Q: What does HSE06 give for monoclinic Be2CdS4Zn [Pc] (remark: without LO-TO splitting)?
A: The ω_max(Γ) is 571 cm-1.

Q: What does PBEsol give for orthorhombic PbV5 [Cmmm] (remark: without LO-TO splitting)?
A: The ω_max(Γ) is 321 cm-1.

Task: estimate the PET-OMat-S (machine-learned potential) result for tetragonal Ge2Ni2PtRu [P4mm] (remark: without LO-TO splitting).
Answer: ω_max(Γ) 281 cm-1

Q: What does PET-MAD-S 1.6 (machine-learned potential) give for trigonal H6LiNa2Rh [P-3m1] (-1.6% biaxial strain in the (0001) plane) (remark: without LO-TO splitting)?
A: The ω_max(Γ) is 1910 cm-1.

Q: What does r2SCAN give for tetragonal Cd4HgSe5 [I-4m2] (remark: without LO-TO splitting)?
A: The ω_max(Γ) is 195 cm-1.

Task: estimate the r2SCAN result for K4Cu4SeS3 [Imm2] (+2.4% biaxial strain in the (010) plane, other dimensions held) (remark: without LO-TO splitting).
Answer: ω_max(Γ) 277 cm-1

Q: What does PBEsol give for tetragonal B4NbV4 [I4/m] (on the lattice of V4NbC4) (remark: without LO-TO splitting)?
A: The ω_max(Γ) is 750 cm-1.

Task: estimate the PET-OMat-S (machine-learned potential) result for monoclinic Al2As3PSr3 [C2] (+2.4% uniaxial strain along [100], other dimensions held) (remark: without LO-TO splitting).
Answer: ω_max(Γ) 372 cm-1

Q: What does PET-MAD-S 1.6 (machine-learned potential) give for tetragonal CHfNNb [I4_1md] (remark: without LO-TO splitting)?
A: The ω_max(Γ) is 623 cm-1.

Q: What does PBEsol give for ilmenite-type CaO3Sn (-1% biaxial strain in the (0001) plane) (remark: without LO-TO splitting)?
A: The ω_max(Γ) is 611 cm-1.

Task: estimate the MACE-MPA-0 (machine-learned potential) result for tetragonal AlIr2MnY [I-4m2] (remark: not the ground state; without LO-TO splitting).
Answer: ω_max(Γ) 294 cm-1

Q: What does MACE-MPA-0 (machine-learned potential) give for rhombohedral CdHgSTe [R3m] (-3.6% biaxial strain in the (10-10) plane) (remark: without LO-TO splitting)?
A: The ω_max(Γ) is 267 cm-1.

Task: estimate the r2SCAN result for cubic CaZrF6 [Fm-3m] (+2.4% biaxial strain in the (001) plane) (remark: without LO-TO splitting).
Answer: ω_max(Γ) 604 cm-1
Measurements on unstrained CaZrF6 (Fm-3m) find a highest zone-centre phonon of 637 cm⁻¹ (powder, 295 K, micro-Raman).

Task: estimate the HSE06 result for cubic HfPd2Sn [Fm-3m] (on the lattice of LiPd2Sn) (remark: without LO-TO splitting).
Answer: ω_max(Γ) 191 cm-1

Q: What does r2SCAN give for orthorhombic Ge4SiSn3 [Amm2] (-0.5% biaxial strain in the (100) plane) (remark: without LO-TO splitting)?
A: The ω_max(Γ) is 346 cm-1.

Q: What does r2SCAN give for orthorhombic AlAs3Ga2 [Cmc2_1] (remark: without LO-TO splitting)?
A: The ω_max(Γ) is 355 cm-1.

Task: estimate the PBEsol result for tetragonal In2SSn [I-42d] (+2.25% uniaxial strain along [110]) (remark: without LO-TO splitting).
Answer: ω_max(Γ) 226 cm-1

Q: What does HSE06 give for B2 GaRh [Pm-3m] (remark: without LO-TO splitting)?
A: The ω_max(Γ) is 189 cm-1.

Task: estimate the PBEsol result for CsPbSb [R3m] (remark: without LO-TO splitting).
Answer: ω_max(Γ) 140 cm-1

Task: estimate the PBEsol result for trigonal Hg3Pb3Se5Te [P3m1] (remark: without LO-TO splitting).
Answer: ω_max(Γ) 169 cm-1

Task: estimate the HSE06 result for tetragonal Ga3LaSc2 [P4/mmm] (-0.8% biaxial strain in the (001) plane) (remark: without LO-TO splitting).
Answer: ω_max(Γ) 226 cm-1

Q: What does HSE06+D3(BJ) give for orthorhombic Br2H2Pt [Cmmm] (remark: without LO-TO splitting)?
A: The ω_max(Γ) is 2100 cm-1.

Task: estimate the PBEsol result for monoclinic Cs3Rb5S4 [Pm] (remark: without LO-TO splitting).
Answer: ω_max(Γ) 185 cm-1

Q: What does PBEsol give for orthorhombic Hf2N2S [Immm] (remark: without LO-TO splitting)?
A: The ω_max(Γ) is 678 cm-1.